* platinum silicide Pt12Si5 [No. 87]: DFT-r2SCAN atomic volume 14.8 Å^3/atom
* potassium zinc fluoride K2Zn3F8 [No. 12]: DFT-r2SCAN atomic volume 15.2 Å^3/atom
* calcium manganese nitride Ca6MnN5 [No. 193]: DFT-r2SCAN atomic volume 17.0 Å^3/atom
* strontium vanadium oxide Sr16V12O39 [No. 1]: r²SCAN+U atomic volume 12.5 Å^3/atom
* niobium cobalt boride NbCoB3 [No. 63]: DFT-PBEsol atomic volume 8.6 Å^3/atom
* Pd2PbBi intermetallic [No. 8]: r²SCAN+rVV10 atomic volume 20.8 Å^3/atom
* VSi2O6 [No. 15]: r²SCAN+U atomic volume 11.4 Å^3/atom
* α-GdB3O6: DFT-r2SCAN atomic volume 9.8 Å^3/atom [experiment: volume = 9.81 Å³/atom (diffraction)]